r²SCAN+U gives orthorhombic O3TiY in Pnma a formation energy from the elements of -3.53 eV per atom.

Boltzmann equation in PET-MAD, on a structure that the potential relaxed and DFT didn't gives trigonal Co8CuGe8Ta9Zn in P31m (temperature: 300) a Γ_4ph/Γ_total of heat-carrying modes (300 K, BTE, ML potential) of 2.3 %, a phonon mean free path at 50% cumulative lattice thermal conductivity at room temperature (BTE, machine-learning potential) of 129.8 nm, a BTE-calculated a-axis lattice thermal conductivity κL at room temperature using a machine learning potential (MLP) of 14.66 W/m·K, a lattice thermal conductivity κb at room temperature from BTE calculations with an ML potential of 14.66 W/m·K and a phonon thermal conductivity along the c axis at room temperature from the BTE with an ML potential of 14.31 W/m·K.

HSEsol predicts that cubic Re3Si4Te3 in Im-3m has a theoretical energy gap of 0.92 eV.

r²SCAN+rVV10 predicts that tetragonal Cs2HgSnTe4 in P4/nbm has a bulk modulus K of 19 GPa.

r²SCAN+rVV10 gives rhombohedral Bi3Sb6Sn in R3m a formation energy from the elements of 0.01 eV per atom.

r²SCAN+rVV10 predicts that cubic Be3P2 in P213 has an energy relative to competing phases of 170 meV per atom.

G₀W₀@r²SCAN, with spin-orbit coupling where it matters, averaged at 300 K, over all directions gives spinel Al2CdS4 an average hole effective mass (G0W0) of 0.92 mₑ.

r²SCAN predicts that a (221) slab of L12 In3Y has a WF of 3.88 eV.

r²SCAN predicts that hexagonal Co7Fe in P-6m2 has a mass density of 8.99 g/cc, an energy relative to competing phases of 103 meV per atom, a cohesion energy of 4.67 eV per atom and a D(EF) of 0.90 per eV per atom.

r²SCAN predicts that rhombohedral Bi2Se3 in R-3m has an EPC constant λ at a p-type doping level of 0.1 holes/atom (r2SCAN) of 0.52, a r2SCAN logarithmically averaged phonon energy ħω_log at a doping of 0.1 holes per atom of 9.0 meV, an anisotropic Tc at a doping of 0.1 holes per atom (r2SCAN) of 1.4 K and a superconducting Tc at 0.1 holes/atom (r2SCAN) of 1.3 K.

r²SCAN predicts that Fe4Ni6Pt3 in I-43m has a magnetization M of 1.37 μ_B/atom.

r²SCAN gives orthorhombic Fe2Pd in Immm a modulus of elasticity in shear of 41 GPa and an E of 115 GPa.

r²SCAN+DMFT at 600 K with a fixed double counting gives tetragonal FeZr2 in I4/mcm (double counting: fixed, bands: r2scan, kelvin: 600) (remark: with mostly assumed scattering) an electronic contribution to the thermal conductivity of the paramagnetic phase at 600 K (DMFT) of 28.2 W/m·K.

r²SCAN predicts that tetragonal rutile O2Sn has an average sound velocity vm of 4.12 km/s, a maximum speed of sound in any direction of 7.97 km/s, a speed of the slowest acoustic mode in its slowest direction of 2.42 km/s, a polycrystalline acoustic impedance of 48.4 MRayl and an amorphous limit of the lattice thermal conductivity at room temperature from the Cahill model of 1.24 W/m·K. In the lab, O2Sn (P42/mnm) shows a mean speed of sound of 4.252 km/s (single crystal, Voigt-Reuss-Hill average of ultrasonic elastic constants).

HSE predicts that hexagonal O8W3Zn2 in P63mc has a theoretical direct gap Eg^dir of 3.08 eV and a theoretical E_gap with SO coupling of 2.93 eV.

Boltzmann equation in r²SCAN gives trigonal Al2CCaO2 in P-3m1 (temperature: 300) a mean κ_lat at room temperature obtained by solving the phonon Boltzmann equation with r2SCAN force constants of 25.87 W/m·K, a lattice thermal conductivity along the least conductive direction at room temperature (r2SCAN) of 25.6 W/m·K, a κph anisotropy ratio (max/min, 300 K, r2SCAN-BTE) of 1.02, a r2SCAN Boltzmann-equation mean phonon linewidth relative to frequency at room temperature of 1.20 % and an off-diagonal share of the lattice thermal conductivity at room temperature from r2SCAN Boltzmann transport of 1.00 %.

r²SCAN predicts that triclinic ordered KGeTa0.5Nb0.5O5 in P-1 has a bulk modulus K of 74 GPa.

r²SCAN gives rhombohedral N3Ti4 in R-3m a formation energy from the elements of -1.75 eV per atom.

r²SCAN+rVV10 gives rhombohedral MgPo in R-3m a modulus of elasticity in shear of 23 GPa and an E of 58 GPa.

r²SCAN gives orthorhombic Bi3Li4 in Pmmm a reflectance difference between polarizations at 633 nm of 63 points.

r²SCANh gives cubic K3Sb a theoretical direct gap Eg^dir of 1.71 eV and a mass density of 2.64 g/cc. Measurements on it find a band gap of 1.4 eV (cubic, p-type) and a density of 2.59 g/cm³ (cubic, X-ray density).

r²SCAN gives cubic MnO4Rh2 in Fd-3m a cell volume per atom of 11.4 Å³/atom.

the Boltzmann equation for a metal (on r²SCAN's electron-phonon coupling, with PBEsol's spin-orbit correction) predicts that cubic AlPt2 in Fm-3m (spin-orbit: if heavy) has a r2SCAN electron-phonon resistivity at room temperature, SOC-corrected where applicable of 3.43 micro-ohm cm, a r2SCAN electron-phonon resistivity at room temperature in the lowest-resistivity direction, including any SOC correction of 3.43 micro-ohm cm, a r2SCAN electrical resistivity anisotropy ratio (max/min, including any SOC correction) of 1.00, an electron MFP at room temperature (r²SCAN, incl. SOC correction if any) of 32.5 nm, a Drude transport lifetime τtr at room temperature of 26.1 fs and a r2SCAN resistivity of a square wire of width 8 nm at room temperature, including any spin-orbit correction of 16.0 micro-ohm cm.

r²SCAN predicts that orthorhombic P2SSc3 in Immm has a cell volume per atom of 18.4 Å³/atom.